Calculated properties

tetragonal TiHfSi2O8 (space group I-4m2, #119)
functional: PBE
average electron effective mass: 3.27 m0

rhombohedral Y4LaN5 (space group R-3m, #166), +1% biaxial strain in the (0001) plane
functional: PBE
strain component in the direction normal to (0001): -0.512 %

luzonite Ga3AlAs4
functional: HSEsol
computed minimum vertical band gap: 1.291 eV
expt.: Ga0.75Al0.25As (alloy, F-43m): band gap = 1.81 eV (film, 300 K, direct, reflectivity)

rutile (titanium dioxide)
functional: PBEsol
atomic volume: 10.4 Å^3/atom
expt.: volume = 10.41 Å³/atom (diffraction)

tetragonal SnZrCa2O6 (space group I4/m, #87)
functional: SevenNet-0 (machine-learned potential)
remark: without LO-TO splitting
highest-frequency Γ mode without LO–TO splitting: 774 1/cm

PtFeNiAl (space group F-43m)
functional: PET-OMat-S (machine-learned potential)
enthalpy of formation: -0.43 eV/atom

trigonal Al3PAsSb (space group P3m1, #156)
functional: LDA
average electron effective mass: 0.33 m0

trigonal AlGaAs2 (space group P3m1, #156)
functional: SCAN
atomic volume: 22.8 Å^3/atom